Simulation summary

Within GGA-PBE, Mo3Fe3AlGe in Pm, monoclinic (+0.8% (010) biaxial strain) is found to have a V/N of 14 Å³ per atom.

Within LDA, PtNi3Ge2Si2 in Pm, monoclinic (under uniaxial strain of +1% in the [001] direction) is found to have a V/N of 13 Å³ per atom.

Within PET-OMAD-S (machine-learned potential), SiAl in Cmmm, orthorhombic is found to have a V/N of 15 Å³ per atom.

Within GGA-PBEsol, CeSb (cerium antimonide) in Fm-3m, cubic is found to have a V/N of 31 Å³ per atom.

Mg2Hg3SeTe4 in R3m, rhombohedral was studied in GGA-PBE, where its V/N equals 35 Å³ per atom.

BN (boron nitride) in P63/mmc, hexagonal (-0.5% (0001) biaxial strain) was studied in rVV10, where its V/N equals 9 Å³ per atom. In the lab, unstrained BN (P63/mmc) shows a volume of 9.04 Å³/atom (diffraction).

Co3NiSi8 in Cmmm, orthorhombic (-3% (001) biaxial strain) was studied in MACE-MPA-0 (machine-learned potential), where its V/N equals 13 Å³ per atom.

CaCo2SnO6 in R32 (at 3 GPa) was studied in PET-OMat-S (machine-learned potential), where its V/N equals 10 Å³ per atom.

Sr2TiRuO6 in P4/mbm (-2% biaxial strain in the (001) plane) was studied in GGA-PBE, where its V/N equals 12 Å³ per atom.

Within rigid-ion Morse (force field), MgO in Fm-3m (+3% uniaxial strain along [111]) is found to have a V/N of 10 Å³ per atom. Experimentally, unstrained MgO (Fm-3m) has a volume of 9.33 Å³/atom (diffraction).

Within rev-vdW-DF2, Ta2MoCN2 in Amm2, orthorhombic is found to have a V/N of 11 Å³ per atom.

Within GGA-PBE, PdAg3Au2Sn2 in Pm (+1% biaxial strain in the (010) plane) is found to have a V/N of 19 Å³ per atom.

Within PET-OMAD-S+D3(BJ) (machine-learned potential), AsTaO4 in Cmmm, orthorhombic (4.5 GPa) is found to have a V/N of 12 Å³ per atom.

Within vdW-DF-cx, RuCoSi4 in R-3m is found to have a V/N of 14 Å³ per atom.

Within GGA-PBE, Co2RuCu in P-6m2, hexagonal is found to have a V/N of 12 Å³ per atom.

Within GFN1-xTB (tight binding), CoNiSi2 in Pmn21, orthorhombic (-2% (100) biaxial strain) is found to have a V/N of 13 Å³ per atom.

Within GGA-PBE, gray arsenic in R-3m, rhombohedral is found to have a V/N of 23 Å³ per atom. Measurements on it find a volume of 21.30 Å³/atom (4 K, diffraction).

Pb7Bi4Se13 in C2/m (-0.5% uniaxial strain along [100]) was studied in PET-OMAD-S (machine-learned potential), where its V/N equals 29 Å³ per atom. When unstrained Pb7Bi4Se13 (C2/m) is measured, the volume is 28.80 Å³/atom (300 K, diffraction).

Within LDA, ThIr in Cmcm, orthorhombic is found to have a V/N of 22 Å³ per atom.

NbW3S2Se6 in Pm, monoclinic was studied in PBE+D3(BJ), where its V/N equals 19 Å³ per atom.

Within LDA, Al2AsN in P4/mmm is found to have a V/N of 13 Å³ per atom.

Within rigid-ion Morse (force field), ZrSiO4 (zirconium silicate) in F-43m, cubic (-1% (110) biaxial strain) is found to have a V/N of 24 Å³ per atom. As measured, unstrained ZrSiO4 (I41/amd) has a volume of 10.93 Å³/atom (diffraction).

Within optB88-vdW, WReSTe3 in P3m1 is found to have a V/N of 25 Å³ per atom.

ordered Sn0.5Si0.5O2 in I41md, tetragonal (+2.4% (001) biaxial strain) was studied in MACE-MPA-0 (machine-learned potential), where its V/N equals 11 Å³ per atom.

Within LDA, Nb2Si2CGe3 in Cmm2, orthorhombic is found to have a V/N of 16 Å³ per atom.

SnGe in I-4m2 was studied in LAK, where its V/N equals 31 Å³ per atom.

In3Li5O4 in P2, monoclinic was studied in GGA-PBE, where its V/N equals 16 Å³ per atom.

Within SevenNet-0 (machine-learned potential), Hf2TiP2O in I4/mmm, tetragonal is found to have a V/N of 16 Å³ per atom.

Within PBEsol+D3(BJ), AuAgGa2 in Fm-3m, cubic (12 GPa) is found to have a V/N of 15 Å³ per atom.

Within LDA, Ca2ScVO6 in I4/m (-1% biaxial strain in the (001) plane) is found to have a V/N of 11 Å³ per atom.

Within GGA-PBE, orthorhombic tridymite (silica) in C2221, orthorhombic (+1.2% (001) biaxial strain) is found to have a V/N of 16 Å³ per atom. Measurements on unstrained SiO2 (C2221) find a volume of 15.08 Å³/atom (diffraction).

Within SevenNet-0 (machine-learned potential), HfMoTiN3 in Imm2 is found to have a V/N of 10 Å³ per atom.